First-principles data

PtSeTe$_{2}$Y$_{4}$ (space group P2/m) by r2SCAN+rVV10 -> volume-normalized absorption cross section of a small nanosphere in water (400–700 nm) 12 μm²/μm³, volume-normalized absorption cross section of a small nanosphere in water (700–1350 nm) 14 μm²/μm³
potassium actinium indium sulfide (K$_{3}$Ac$_{2}$InS$_{6}$) (space group C2/m) by r2SCAN+rVV10 -> ΔH$_{f}$ -1.8 eV per atom
NiHfF6 (space group R-3) by r2SCAN+U -> average Bader volume of Ni 8.7 Å3, average Bader volume of Hf 9.8 Å3, average Bader volume of F 15.4 Å3
Ru-Ir-Cu compound RuIr$_{6}$Cu (space group P4/mmm) by r2SCAN meta-GGA -> ħω_p 5.66 eV, Fermi velocity v$_{F}$ (rms) 3.88 ×10⁵ m/s, ρ·λ 6.92 ×10⁻¹⁶ Ω m², plasma frequency along the direction where it is lowest 4.71 eV, max. plasma freq. 6.07 eV, ρλ product along the best axis 6.06 ×10⁻¹⁶ Ω m²
Ca-Ag-Ga compound Ca$_{6}$AgGa$_{2}$ (space group P4$_{2}$/mnm) by r2SCAN meta-GGA -> shear modulus G 19.7 GPa, modulus of elasticity 48.7 GPa, Poisson's ratio σ 0.24, density 3.06 g cm⁻³, bulk modulus 30.6 GPa, A^U 0.15
gadolinium nickelate (GdNiO$_{3}$) (space group R$\bar{3}$c) by r2SCAN+U -> magnetisation μ$_{0M}$ 1.74 T, DOS spin polarization at E$_{F}$ 100 %; vs experimental value: GdNiO3 (Pnma): saturation moment per atom 1.5 μB (powder, in a saturating field, 2 K, magnetization to 14 T)
Hf-Ru-Ir compound Hf$_{3}$RuIr$_{2}$ (space group Cmmm) by r2SCAN meta-GGA -> total magnetic moment per atom 0.1 μ_B/atom
Cu2As4S3Cl2 (space group P21/m) by r2SCAN+rVV10 -> ΔH$_{f}$ -0.4 eV per atom
copper tungsten telluride (Cu$_{2}$WTe$_{4}$) (space group P$\bar{4}$2m) by r2SCAN+rVV10 -> incompressibility 25 GPa
Nb6VSn (space group Cmmm) by r2SCAN meta-GGA -> worst-axis ρ$_{0λ}$ 19.5 ×10⁻¹⁶ Ω m²
KLu5S8 (space group C2/m) by r2SCAN+rVV10 -> barycentre of the filled part of the S 3p band referenced to the valence band edge E$_{v}$ -1.86 eV
ScZrPTe (space group R3m) by r2SCAN meta-GGA -> interband imaginary permittivity ε″ at 3 eV 12, interband imaginary permittivity ε″ at 5 eV 7.8
Cr3Ti(PO4)6 (space group P1) by r2SCAN+U shifted to the HSE06 gap -> calculated blueshift of the absorption onset from the bandgap 0.02 eV, optical absorption edge at 10 μm⁻¹ (direct transitions only) 1.22 eV, α at 589 nm (direct transitions only) 32 per μm, limiting efficiency of a 0.5-micrometre-thick solar cell based on the direct absorption spectrum 32.5 %
Ca-Pt-Al compound Ca$_{2}$PtAl (space group R3m) by r2SCAN+rVV10 -> energy width ΔE of the hyperbolic window 0.00 eV, absorptive part ε$_{2}$ of the interband dielectric function averaged from 800 to 2500 nm 22
Ba6Bi2NF (space group Fm-3m) by r2SCAN+rVV10 -> shortest Ba–N bond length 2.66 Å, shortest Ba–F bond length 2.81 Å, shortest Ba–Bi bond length 3.87 Å
CsMnF4 (space group P4/n) by HSE06 hybrid DFT -> largest magnitude of the magnetisation integrated over one Mn-centred atomic sphere 3.28 Bohr magnetons; vs experimental value: ordered moment 4 μB (for Mn, 2.2 K, neutron powder diffraction)
Cs2ZnMnF6 (space group Fm-3m) by HSE06 hybrid DFT -> calculated energy gap 5.3 eV
S$_{2}$Se$_{3}$Y$_{6}$ (space group C2/m) by r2SCAN meta-GGA -> Bader partial charge averaged over Y sites 1.45 e, Bader partial charge averaged over Se sites -1.63 e, Bader partial charge averaged over S sites -1.91 e
La-Pd-Ga compound La$_{5}$Pd$_{2}$Ga (space group I4/mcm) by r2SCAN meta-GGA -> average Bader volume of La 26.8 Å3, average Bader volume of Pd 29.1 Å3, average Bader volume of Ga 35.4 Å3
GaHO$_{5}$S (space group C2/c) by r2SCAN shifted to the HSE06 gap -> optical absorption edge at 1 μm⁻¹ (direct transitions only) 6.83 eV, calculated blueshift of the absorption onset from the bandgap 0.58 eV, optical absorption edge at 10 μm⁻¹ (direct transitions only) 8.16 eV, α at 589 nm (direct transitions only) 0.00 per μm, limiting efficiency of a 0.5-micrometre-thick solar cell based on the direct absorption spectrum 0.0 %
LaAu2Sn3 (space group C2/m) by r2SCAN meta-GGA -> worst-axis ρ$_{0λ}$ 43.1 ×10⁻¹⁶ Ω m²
potassium cobalt iron bromide (KCoFe$_{2}$Br$_{8}$) (space group P1) by r2SCAN+U+rVV10 -> average electron effective mass 6.90 m0
La2Pd6AuB (space group C2/m) by r2SCAN meta-GGA -> stiffness coefficient c$_{46}$ -22.0 GPa
PtCu6Au (space group P4/mmm) by r2SCAN meta-GGA -> stiffness coefficient c$_{11}$ 228 GPa, stiffness coefficient c$_{12}$ 148 GPa, stiffness coefficient c$_{13}$ 152 GPa, stiffness coefficient c$_{33}$ 225 GPa, stiffness coefficient c$_{44}$ 92.9 GPa, stiffness coefficient c$_{66}$ 88.8 GPa